Computed values

[PBEsol] monoclinic Al2AgBa2O6 [C2/m]: reflectance (589 nm) = 12.29 %, real part of the complex refractive index at 589 nm = 2.073, imaginary refractive index (589 nm) = 0.104, real part of the complex refractive index at 193 nm = 2.064, imaginary refractive index (193 nm) = 0.833
[PBE+U] CaNi3Sn4O12 [Im-3]: V/N = 12 Å3/atom
[HSE06] monoclinic V2WO6 [C2], AFM, alternating (110) planes (remark: doubtful: it includes the strain energy of another functional's geometry): energy relative to the solution obtained from ferromagnetic initial spins = 106.7 meV per V atom
[HSE06] RhAg2Cu2Al5 [Cm]: density of electronic states g(E) within roughly 0.2 eV on either side of the Fermi level = 0.219 states/eV per atom
[HSE12s+SOC] monoclinic Pt2NbSe3Te3 [Cm], P = 4 GPa: calculated E_gap = 0.0 eV
[rVV10] monoclinic Mo3Se2S2Te2 [Cm], P = 3 GPa: calculated direct gap E_g,dir = 0.941 eV
[HSE06+D3] hexagonal tungsten diselenide (WSe2) [P-6m2], P = 2 GPa (remark: doubtful): directionally averaged hole effective mass (harmonic mean) = 0.950 mₑ [observed: WSe2 (monolayer, P63/mmc): hole mass 0.45 m_e (monolayer, temperature dependence of Shubnikov-de Haas oscillation amplitude)]
[HSE06] rhombohedral ordered Sn0.5Si1.5O3 [R3], 54% unlike-species pairs, R3 ordering: calculated E_gap = 1.8 eV
[PBEsol] copper aluminate spinel, uniaxial strain ∥ [111]: +0.5%: lattice parameter along the a axis = 8.089 angstrom, mass density = 4.556 g/cc, ⟨d_NN⟩ = 1.918 angstrom, shortest O–X distance (X in the first shell) = 1.910 angstrom, longest O bond length in the first coordination shell = 1.953 angstrom, mean ε_trans = -0.162 % [observed: unstrained CuAl2O4 (spinel, Fd-3m): a = 8.064 Å, density 4.55 g/cm³ (X-ray density)]
[HLE16] hexagonal ordered Ge0.75Si0.25C [P-6m2], uniaxial strain ∥ [11-20]: -1%: directionally averaged hole effective mass (harmonic mean) = 0.976 mₑ
[r2SCAN] rhombohedral Cr2TaTiC4 [R-3m], cell parameters taken from ZrTaCr2C4: density of electronic states g(E) within roughly 0.2 eV on either side of the Fermi level = 0.317 states/eV per atom, degree of spin polarisation around E_F = 54.12 %, largest atomic spin magnetic moment = 2.495 Bohr magnetons
[r2SCAN] rhombohedral Al3CuCo4 [R-3m]: formation enthalpy = -0.3 eV per atom